First-principles data

| Crystal | Symmetry | experiment | Method | Remark | Cell volume per atom [Å³/atom] |
|---|---|---|---|---|---|
| monoclinic scandium zirconium iron silicide (ScZrFeSi2) | C2/m, monoclinic | - | r²SCAN+rVV10 | - | 15.8 |
| orthorhombic Au-Cu-Ga compound Au4CuGa | Cmmm, orthorhombic | - | DFT-r2SCAN | - | 16.1 |
| monoclinic ordered In0.3Ga0.3Al0.4P0.6Sb0.4 | Cm, monoclinic | - | SG4 | - | 24.9 |
| tetragonal Zr-Ag-In compound ZrAg2In | P4mm, tetragonal | - | DFT-PBEsol | - | 19.0 |
| monoclinic barium iridium oxide (Ba6IrO2) | C2/m, monoclinic | - | DFT-PBEsol | - | 42.0 |
| monoclinic aluminum niobium carbide (AlNb2C) | Cm, monoclinic | - | PET-OMAD-S (machine-learned potential) | - | 14.3 |
| tetragonal Ag-Pt-Cu compound AgPtCu10 | I4/mmm, tetragonal | - | SevenNet-0 (machine-learned potential) | - | 12.7 |
| rock-salt NaBr | - | volume 26.64 Å³/atom (diffraction) | DFT-r2SCAN | doubtful: the differences between the cells may be largely numerical noise or rounding | 26.2 |
| CaF2 | Fm-3m | volume 13.59 Å³/atom (298 K, diffraction) | DFT-HSE06 | - | 13.7 |
| Sb4As2S3Se6 | P-1 | - | r²SCAN+D3(BJ) | - | 25.2 |
| tetragonal Zr-Ru-Rh compound ZrRuRh2 | P4/mmm, tetragonal | - | MACE-MPA-0 (machine-learned potential) | - | 15.7 |
| hexagonal Ru-Co compound Ru3Co | P63/mmc, hexagonal | - | CHGNet 0.3.0 (machine-learned potential) | - | 13.2 |
| hexagonal potassium barium antimonide (KBaSb) | P63/mmc, hexagonal | - | DFT-r2SCAN | - | 39.1 |
| ScPdCuSn | F-43m | - | PET-MAD-S 1.6 (machine-learned potential) | - | 16.8 |
| monoclinic Mn-Pd-Ag compound Mn2Pd6Ag | C2/m, monoclinic | - | DFT-PBEsol | not the ground state | 14.7 |
| LuCu2Si2 | I4/mmm | - | DFT-PBEsol | - | 14.8 |
| monoclinic HfRe2S3Se2Te | Cm, monoclinic | - | rev-vdW-DF2 | - | 20.4 |
| cubic Co | Fm-3m, cubic | volume 11.13 Å³/atom (291 K, diffraction) | DFT-PBEsol | - | 10.4 |
| Zr4Se2TeS5 | Cm | - | r²SCAN+D3(BJ) | - | 24.9 |
| tetragonal Mg-Rh-Ag compound Mg6RhAg | I4/mmm, tetragonal | - | DFT-r2SCAN | - | 19.2 |
| InLaGa | P-62m | - | BEEF-vdW | - | 26.6 |
| orthorhombic Ti-Nb-Mo compound Ti2NbMo3 | Amm2, orthorhombic | - | PET-OMat-S (machine-learned potential) | - | 16.3 |
| CaSnO3 | Cmcm | CaSnO3 (Pm-3m): volume 10.97 Å³/atom (diffraction) | DFT-HSE06 | - | 12.2 |
| trigonal tin platinum telluride (SnPt3Te8) | P-3m1, trigonal | - | DFT-PBEsol | - | 25.5 |
| tetragonal Ti-Ag-Au-Zn compound Ti4AgAu3Zn8 | I4/mmm, tetragonal | - | MACE-MPA-0 (machine-learned potential) | - | 16.1 |
| TaMo2Si6 | C2/m | - | DFT-PBEsol | - | 13.7 |
| tetragonal Ba-Mg-Au compound BaMgAu | P4/nmm, tetragonal | - | DFT-PBEsol | - | 28.8 |
| monoclinic rubidium thallium indium chloride (RbTlIn2Cl4) | P2/m, monoclinic | - | PET-MAD-S 1.6 (machine-learned potential) | - | 33.5 |
| monoclinic K2Zn2ScInCl12 | C2, monoclinic | - | PET-MAD-S 1.6 (machine-learned potential) | - | 27.8 |
| tetragonal Nb-Au compound NbAu2 | I4/mmm, tetragonal | NbAu2 (P6/mmm): volume 16.89 Å³/atom (diffraction) | PET-OMat-S (machine-learned potential) | - | 17.8 |
| D022 VNi3 | I4/mmm | volume 11.31 Å³/atom (diffraction) | DFT-PBEsol | doubtful: it relaxed to a cell whose proportions differ from the given one's by over 8% | 10.8 |
| trigonal barium yttrium zinc germanide (BaYZn2Ge2) | P-3m1, trigonal | - | PET-OMat-S (machine-learned potential) | - | 24.1 |